PBEsol+D3(BJ)-ATM run on MgTe [F-43m], -1% uniaxial strain along [001] (remark: without LO-TO splitting) finished: highest phonon wavenumber at q = 0 (without LO–TO splitting) = 251 1/cm [expt.: unstrained MgTe (phase not stated): zone-centre TO phonon = 235 cm⁻¹ (300 K, Raman spectroscopy)]
DFT-HSE06 run on Ag2 Cu2 Te4 Ti1 [I-42m] (remark: without LO-TO splitting) finished: highest phonon wavenumber at q = 0 (without LO–TO splitting) = 277 1/cm
HISS run on Lu1 O8 V2 Y1 [I-4m2] (remark: without LO-TO splitting) finished: highest phonon wavenumber at q = 0 (without LO–TO splitting) = 975 1/cm
DFT (LDA) run on Mg3 Zr2 [R-3m], +3% biaxial strain in the (0001) plane (remark: without LO-TO splitting) finished: highest phonon wavenumber at q = 0 (without LO–TO splitting) = 252 1/cm
DFT-r2SCAN run on Ag2 Ba1 S3 Se1 Si1 [P1] (remark: without LO-TO splitting) finished: highest phonon wavenumber at q = 0 (without LO–TO splitting) = 510 1/cm
PET-MAD-S 1.6 (machine-learned potential) run on Cd1 Cs1 Na1 S2 [P3m1] (remark: without LO-TO splitting) finished: highest phonon wavenumber at q = 0 (without LO–TO splitting) = 279 1/cm
GAM run on Ga3 In1 P1 Sb3 [P3m1], +2% uniaxial strain along [0001], other dimensions held (remark: without LO-TO splitting) finished: highest phonon wavenumber at q = 0 (without LO–TO splitting) = 302 1/cm
DFT-r2SCAN run on Au2 Cs1 K2 P2 Rb1 [Pm], +2% biaxial strain in the (001) plane (remark: without LO-TO splitting) finished: highest phonon wavenumber at q = 0 (without LO–TO splitting) = 303 1/cm
DFT-PBEsol run on Al1 As1 Ga5 P5 [P3m1] (remark: without LO-TO splitting) finished: highest phonon wavenumber at q = 0 (without LO–TO splitting) = 443 1/cm
CHGNet 0.3.0 (machine-learned potential) run on La2 Na1 O6 Ta1 [P21/c] (remark: without LO-TO splitting) finished: highest phonon wavenumber at q = 0 (without LO–TO splitting) = 650 1/cm
MACE-MPA-0 (machine-learned potential) run on ZrZn3 [Pm-3m] (remark: without LO-TO splitting) finished: highest phonon wavenumber at q = 0 (without LO–TO splitting) = 178 1/cm
rVV10 run on antimonselite (Sb2Se3), -2% biaxial strain in the (100) plane (remark: without LO-TO splitting) finished: highest phonon wavenumber at q = 0 (without LO–TO splitting) = 206 1/cm [expt.: unstrained Sb2Se3 (orthorhombic Pbnm, Pnma): highest zone-centre phonon = 213.3 cm⁻¹ (single crystal, Raman spectroscopy)]
DFT-HSE06 run on F6 Fe1 Li1 [R-3], +3.6% shear strain between [0001] and [11-20] (remark: without LO-TO splitting) finished: highest phonon wavenumber at q = 0 (without LO–TO splitting) = 685 1/cm
DFT-r2SCAN run on Nb2 W5 [R-3m], -0.5% biaxial strain in the (0001) plane (remark: without LO-TO splitting) finished: highest phonon wavenumber at q = 0 (without LO–TO splitting) = 245 1/cm
BEEF-vdW run on Ga2 P1 Sb1 [R3m], +2.4% biaxial strain in the (0001) plane (remark: without LO-TO splitting) finished: highest phonon wavenumber at q = 0 (without LO–TO splitting) = 332 1/cm
PET-OMAD-S+D3(BJ) (machine-learned potential) run on Mo2 S2 Se1 Te1 [Cm], -2% biaxial strain in the (100) plane (remark: without LO-TO splitting) finished: highest phonon wavenumber at q = 0 (without LO–TO splitting) = 438 1/cm
DFT-HSE06 run on 4H-Ge [P63/mmc], -1.6% uniaxial strain along [11-20] (remark: without LO-TO splitting) finished: highest phonon wavenumber at q = 0 (without LO–TO splitting) = 307 1/cm [expt.: unstrained Ge (diamond cubic, Fd-3m): highest zone-centre phonon = 300.5 cm⁻¹ (300 K, micro-Raman spectroscopy)]
DFT-r2SCAN run on Hf1 K2 O6 Te1 [Fm-3m], +2.4% uniaxial strain along [001], other dimensions held (remark: without LO-TO splitting) finished: highest phonon wavenumber at q = 0 (without LO–TO splitting) = 821 1/cm
DFT-PBEsol run on Sc3Pd2Zn [P4/mmm] (remark: without LO-TO splitting) finished: highest phonon wavenumber at q = 0 (without LO–TO splitting) = 257 1/cm
PET-OMat-S (machine-learned potential) run on Ca1 Ni4 O8 [R-3m], -0.5% uniaxial strain along [0001] (remark: without LO-TO splitting) finished: highest phonon wavenumber at q = 0 (without LO–TO splitting) = 619 1/cm
rVV10 run on Sn2 Te6 Zr1 [R-3] (remark: doubtful: it relaxed to a cell whose proportions differ from the given one's by over 8%; without LO-TO splitting) finished: highest phonon wavenumber at q = 0 (without LO–TO splitting) = 180 1/cm
DFT-PBEsol run on C2 Hf1 W2 [Immm] (remark: without LO-TO splitting) finished: highest phonon wavenumber at q = 0 (without LO–TO splitting) = 691 1/cm
DFT (LDA) run on Ba1 Cu1 In1 [P-6m2] (remark: without LO-TO splitting) finished: highest phonon wavenumber at q = 0 (without LO–TO splitting) = 159 1/cm
DFT-PBEsol run on Ir5 Ta3 [Amm2] (remark: without LO-TO splitting) finished: highest phonon wavenumber at q = 0 (without LO–TO splitting) = 215 1/cm